DFT results

NbTiGe2 (Cmmm) by PET-OMAD-S (machine-learned potential) (remark: without LO-TO splitting) => top zone-centre optical mode 295 cm^-1
NbHfO4 (I41md) by SevenNet-l3i5 (machine-learned potential) => atomic volume 12.6 Å^3/atom
AgLaOS (#156), under +6.75% shear between [1$\bar{1}$00] and [0001] by HSE06 => theoretical E$_g$^dir 0.817 eV
rock-salt ScSe (Fm-3m) by LDA => ΔH$_f$ -1.78 eV atom⁻¹
Rh$_3$W (#194), (0001)-plane biaxial strain: +2%, cell clamped out of plane by PBE => electronic DOS in a window of about ±0.2 eV centered on the Fermi energy 0.794 states/eV per atom, mean in-plane stress σ$_∥$ (positive = tensile) 11.41 GPa
CsF, sheet by HSE06 => ionisation energy 6.49 eV
AlB2-type NbB2 (P6/mmm) by PBE => electronic DOS in a window of about ±0.2 eV centered on the Fermi energy 0.344 states/eV per atom, average Fermi velocity 8.121 10⁵ m/s, orientationally averaged unscreened plasma frequency 8.433 eV, in-plane Drude plasma frequency 8.319 eV, c-axis unscreened plasma energy 8.657 eV, ρ$_{0λ}$ averaged over transport directions 6.023 10⁻¹⁶ Ω m²
In$_3$CuNi$_2$ (#65) by PBEsol => atomic volume 17.1 Å^3/atom
α-Sn by GFN1-xTB (tight binding) => G$_{VRH}$ 17.01 GPa, Hill Young's modulus E$_H$ 46.55 GPa, elastic stiffness c11 74.83 GPa, elastic stiffness c12 50.83 GPa, elastic stiffness c44 21.49 GPa, Poisson's ratio (Voigt–Reuss–Hill average) 0.368 [experiment: C11 = 69 GPa (inelastic neutron scattering), C12 = 29.3 GPa (inelastic neutron scattering), C44 = 36 GPa (gray tin (α), single crystal); Sn (I41/amd): Young's modulus = 50 GPa, Poisson's ratio = 0.33 (293 K, annealed); Sn (β (tetragonal), I41/amd): shear modulus = 20.6 GPa]
ZrNb$_2$N$_3$ (#139) by revTPSS => atomic volume 11.3 Å^3/atom
MgZnRh4O8 (F-43m) by HSE06@PBE => theoretical E$_g$^dir 2.647 eV
Na2FBr (P4/mmm) by PET-MAD-S 1.6 (machine-learned potential) => ΔH$_f$ -2.21 eV atom⁻¹
In$_4$SiGe$_3$O$_{14}$ (#166), -3% uniaxial strain parallel to [1$\bar{1}$00] by PBE => electron effective mass 0.20 m_e
NiKNaF$_4$ (#107), -1.2% biaxial strain parallel to (001) by MACE-MPA-0 (machine-learned potential) => strain energy E$_s$ 1.215 meV atom⁻¹, mean in-plane stress σ$_∥$ (positive = tensile) -1.132 GPa
TiLi2Al (Fm-3m) by SevenNet-l3i5 (machine-learned potential) => bulk modulus B$_0$ 36 GPa
GaIn$_5$N$_4$As$_2$ (#157) by SevenNet-0 (machine-learned potential) => G$_{VRH}$ 23.61 GPa, Hill Young's modulus E$_H$ 64.52 GPa, elastic stiffness c11 110.3 GPa, elastic stiffness c12 66.91 GPa, elastic stiffness c13 58.90 GPa, elastic stiffness c33 135.7 GPa
NbRuBa$_2$O$_6$ (#123) by PBEsol => atomic volume 13.1 Å^3/atom
cubic TiPbO$_3$, at 6 gigapascals by PBE => lowest q = 0 optical phonon frequency ν$_{opt}$ (minus sign if imaginary) -142.6 cm^-1, direction-averaged optical dielectric constant 8.475, mean long-wavelength refractive index 2.911, n$_e$ − n$_o$ 0.000 [experiment: TiPbO3 (P4mm) at ambient pressure: electronic permittivity = 7 (300 K); TiPbO3 (tetragonal, P4mm) at ambient pressure: refractive index = 2.75 (at 589 nm)]
CrNbSi (#189), +1.6% uniaxial strain parallel to [11$\bar{2}$0] by PBE => electronic DOS in a window of about ±0.2 eV centered on the Fermi energy 0.546 states/eV per atom, strain energy E$_s$ 2.744 meV atom⁻¹, applied uniaxial stress (σ > 0 for tension) 4.130 GPa
TiSnBa$_2$O$_6$ (#99), initial space group P4mm by LDA (remark: doubtful: it includes the strain energy of another functional's geometry) => ΔH$_f$ -3.02 eV atom⁻¹
AlGa$_4$InP$_6$ (#156), fixed InGa$_4$AlAs$_6$ cell by r²SCAN => theoretical E$_g$^dir 0.994 eV
PbGe$_3$S$_4$ (#6), fixed PbGe$_3$Se$_4$ cell by optB88-vdW => electron effective mass 0.38 m_e
ZrVS4, sheet by PBEsol => electronic DOS in a window of about ±0.2 eV centered on the Fermi energy 0.536 states/eV per atom, spin polarization ratio near the Fermi energy 69.49 %, maximum spin magnetic moment on a single atom 0.804 Bohr magnetons
MgPb$_3$O$_4$ (#123) by PBEsol => ΔH$_f$ -1.29 eV atom⁻¹
antifluorite Li$_2$Te by GW (G₀W₀@PBE) => theoretical E$_g$^dir 4.527 eV
AlMn$_2$Y$_2$Sb (#38) by r²SCAN => electronic DOS in a window of about ±0.2 eV centered on the Fermi energy 0.477 states/eV per atom, spin polarization ratio near the Fermi energy -13.05 %, maximum spin magnetic moment on a single atom 3.901 Bohr magnetons
VNbC2 (P-6m2), -2% biaxial strain in the (0001) plane by PBEsol => lowest q = 0 optical phonon frequency ν$_{opt}$ (minus sign if imaginary) 203.4 cm^-1
BiAsSTe2 (R3m) by MACE-MPA-0+D3(BJ) (machine-learned potential) => lowest q = 0 optical phonon frequency ν$_{opt}$ (minus sign if imaginary) 41.13 cm^-1
WZnF$_6$ (#148) by PBE => atomic volume 14.3 Å^3/atom
In2Ga2SSe3 (P3m1), -1% uniaxial strain along [11-20] by PBEsol => theoretical E$_g$^dir 0.401 eV
Bi$_2$Te$_2$S, freestanding sheet by r²SCAN => electron affinity χ 4.50 eV
Ge$_3$C (#156) by GFN1-xTB (tight binding) => bulk modulus B$_0$ 95 GPa